Computed values

Within PET-OMat-S (machine-learned potential), LiAlSe2 (space group R-3m) is found to have a formation energy of -1.01 eV/atom.

Ti₃VSi₈ (space group Amm2) was studied in PET-MAD-S 1.6 (machine-learned potential), where its min. optical phonon freq. at Γ (imag. as negative) equals 175.9 cm^-1.

Within PBEsol, Cd4SSe3 (space group Pm) is found to have a cell volume per atom of 27.3 A^3/atom.

Within PET-OMAD-S (machine-learned potential), W₂TiTa₂C₅ (space group C2/m) is found to have a cell volume per atom of 10.5 A^3/atom.

TiSn₄S₂Se₈ (space group P3̄m1) (at p = 6 GPa) was studied in PBE+D3(BJ), where its average DOS within approximately ±0.4 eV of the Fermi level equals 0.177 states/eV per atom.

Within HSE06@PBE, MgCaF₄ (space group P4/mmm) is found to have a calculated min. direct gap of 8.395 eV.

rutile-type NiF₂ (-2.4% equibiaxial strain in (001)) was studied in PBE+U, where its cell volume per atom equals 11.0 A^3/atom. Measurements on unstrained NiF2 (P42/mnm) find a volume of 11.11 Å³/atom (diffraction).

Within r²SCAN, Ni₂CuCa₂O₅ (space group Cmmm) is found to have a maximum site-projected spin moment of 1.390 μB.

Within r²SCAN, ordered SnS₁.₂₅Se₀.₇₅ (space group R3m) (-1.5% strain applied along the [11̄00] axis) is found to have an electron effective mass m* of 0.37 m0.

GeGaSbS₄ (space group I4̄m2) was studied in PBE, where its ρ_calc equals 4.362 g/cm³, its average nearest-neighbor distance ⟨dNN⟩ equals 2.565 angstrom, its unit cell dimension a equals 5.363 angstrom, its c equals 10.39 angstrom and its average Ga-site bond length (6 nearest neighbors) equals 2.606 angstrom.

Within PET-OMat-S (machine-learned potential), Sn₂Ag₃Pd₃ (space group Pmm2) ([010]–[100] shear strain: +4.5%) is found to have an elastic strain energy of 2.738 meV atom⁻¹ and a shearing stress of 1.079 GPa.

Bi₂Hg (space group P6/mmm) was studied in PBE+SOC, where its average DOS within approximately ±0.2 eV of the Fermi level equals 0.520 states/eV per atom and its Fermi velocity averaged over the Fermi surface equals 7.757 10⁵ m/s.

Within PBEsol, AgCuIn2 (space group Pmmm) is found to have a cell volume per atom of 18.3 A^3/atom.

Hg₂CuRu (space group P4/mmm) was studied in PBE, where its cell volume per atom equals 16.9 A^3/atom.

CrFeAlSb (space group P21) was studied in PET-OMat-S (machine-learned potential), where its cell volume per atom equals 15.1 A^3/atom.

Within PBEsol, NiCoSi₄ (space group P4/mmm) (-2% equibiaxial strain in (001)) is found to have a cell volume per atom of 12.4 A^3/atom.